How well do first-principles methods describe InPS4 (I-4)?

Density: calculated: optB86b-vdW 3.14 g/cm³; PBE 2.91 g/cm³; r2SCAN 3.04 g/cm³; LDA 3.358 g/cm³; HSEsol 3.17 g/cm³; B3LYP 2.77 g/cm³; PBEsol 3.182 g/cm³; r²SCAN0 3.07 g/cm³; HSE06 2.98 g/cm³; r²SCAN+rVV10 3.16 g/cm³; HSE06+D3 3.28 g/cm³; rev-vdW-DF2 3.13 g/cm³ | lab: 3.177 g/cm³ (tetragonal, calculated from X-ray cell)
Lattice constant c: calculated: PBEsol 8.962 Å; LDA 8.909 Å; HSE06 9.08 Å; vdW-DF-cx 9.02 Å; r2SCAN 9.046 Å; BEEF-vdW 9.226 Å; rVV10 9.229 Å; optB88-vdW 9.17 Å; r²SCAN+D4 9.039 Å; rev-vdW-DF2 9.114 Å; optB86b-vdW 9.095 Å; PBE 9.144 Å; RPBE 9.287 Å; revPBE 9.252 Å | lab: 9.02 Å (structure determination); 9 Å (tetragonal); 9.058 Å (tetragonal)
C12: calculated: LDA 10.09 GPa; PBE 2.18 GPa; PET-OMAD-S+D3(BJ) (machine-learned potential) 22.7 GPa; PBEsol 4.86 GPa; PET-OMat-S+D3(BJ) (machine-learned potential) 7.51 GPa; PET-OMAD-S (machine-learned potential) 4.64 GPa; r2SCAN 5.1 GPa | lab: 9.02 GPa (Brillouin scattering); 8.9 GPa (Brillouin scattering)